- Ag2GaAlSe4 (space group I-4): DD-r²SCANH computed minimum direct band gap 2.176 eV
- As2AuGe (space group C2/m, No. 12), (010) in-plane biaxial strain of +1.5%: PBEsol electronic DOS in a window of about ±0.2 eV centered on the Fermi energy 0.356 states/eV per atom, ⟨vF⟩ 8.914 10⁵ m/s, strain energy per atom 3.560 meV per atom, mean in-plane normal stress in the tension-positive convention 1.881 GPa
- Mg4STe3 (space group Pmm2): HSE06 computed energy gap 2.7 eV
- AlBiCaO (space group P6_3mc, No. 186): PBEsol formation enthalpy -1.5 eV/atom
- GeSi3Zr8 (space group P422, No. 89): HSE06 V/N 19 Å^3/atom
- CaLaCdCu (space group F-43m): r²SCAN V/N 26 Å^3/atom
- FeRuScZr (space group F-43m, No. 216), biaxially strained by -2.25% in the (001) plane, cell otherwise fixed: r²SCAN electronic DOS in a window of about ±0.2 eV centered on the Fermi energy 0.462 states/eV per atom, ⟨vF⟩ 5.863 10⁵ m/s, strain energy per atom 21.10 meV per atom, mean in-plane normal stress in the tension-positive convention -9.876 GPa
- La2MgO2 (space group I4/mmm, No. 139): HSE06 electronic DOS in a window of about ±0.2 eV centered on the Fermi energy 0.487 states/eV per atom
- SrCa2SSe2 (space group Immm): r²SCAN cell parameter a 4.220 Å, lattice constant b 5.973 Å, lattice parameter c 12.67 Å, mass per unit volume 3.719 g/cm3, average nearest-neighbour interatomic distance 2.952 Å, shortest S–neighbor distance in the first coordination shell 2.933 Å
- SrMgF4 (space group I41/a): PBEsol lowest zone-center optical phonon frequency (negative if imaginary) 70.34 cm^-1, one-third of the trace of the high-frequency dielectric tensor 2.164, static refractive index n(0) averaged over directions 1.471, optical anisotropy Δn (ne − no) 0.006
- LuInV2O8 (space group I-4): r²SCAN mass per unit volume 6.462 g/cm3, average nearest-neighbour interatomic distance 1.816 Å, cell parameter a 4.935 Å, lattice parameter c 10.97 Å, mean interatomic distance between lutetium and its 8 nearest neighbouring atoms 2.309 Å, mean interatomic distance between indium and its 8 nearest neighbouring atoms 2.293 Å
- R-Nb2O5 (space group C2/m, No. 12): r²SCAN V/N 14 Å^3/atom; vs measured: volume = 14.64 Å³/atom (diffraction)
- LuSi2SrZn2 (space group P-3m1, No. 164): MACE-MPA-0 (machine-learned potential) formation enthalpy -0.5 eV/atom
- BiLiOSr2 (space group P4/mmm, No. 123): r²SCAN V/N 24 Å^3/atom
- SnSrTe2 (space group Cm, No. 8): HSE06 average distance from the Te site to its 6 nearest neighbors 3.304 Å
- GeHfS (space group P4/nmm, No. 129): PET-OMat-S (machine-learned potential) V/N 18 Å^3/atom; vs measured: volume = 17.25 Å³/atom (diffraction)
- NiTa2W (space group P4/mmm, No. 123): PBEsol+DMFT max. long-lived d moment (PM state) 0.121 μB, largest instantaneous d-electron local moment 1.064 μB, quasiparticle mass renormalization 1.119
- AlC2Hf2InSc4 (space group I4/mmm, No. 139): HSE06 electronic DOS in a window of about ±0.4 eV centered on the Fermi energy 0.323 states/eV per atom, VRH shear modulus G 101.8 GPa, isotropic Young's modulus in the Voigt–Reuss–Hill (VRH) scheme 239.3 GPa, Γ-point frequency of the computational cell's topmost phonon branch 580.6 cm^-1, E_mix (ref. Sc2HfInC and Sc2HfAlC, both P4/mmm) 1.343 meV per atom, ν_VRH 0.175
- Hg2SSe (space group P-4m2, No. 115): PBEsol mass per unit volume 7.859 g/cm3, average nearest-neighbour interatomic distance 2.579 Å, cell parameter a 4.244 Å, lattice parameter c 6.010 Å, closest interatomic contact involving mercury 2.557 Å
- As3BeCdSbSn2 (space group Cm, No. 8): HSE06 V/N 26 Å^3/atom
- NTa (space group I4_1md, No. 109), (001) in-plane biaxial strain of +0.8%: HSEsol computed minimum direct band gap 1.282 eV
- BeS4Zn3 (space group R3m, No. 160), uniaxial strain ∥ [1-100]: +2.4%: r²SCAN average Poisson strain -0.649 %
- PbO2 (space group I41/amd), +3% biaxial strain in the (100) plane: PET-MAD-S 1.6 (machine-learned potential) V/N 17 Å^3/atom; vs measured: unstrained PbO2 (P42/mnm): volume = 13.87 Å³/atom (diffraction)
- MgHfZnGa (space group Pmmm): r²SCAN+SOC electronic DOS in a window of about ±0.2 eV centered on the Fermi energy 0.311 states/eV per atom, ⟨vF⟩ 6.585 10⁵ m/s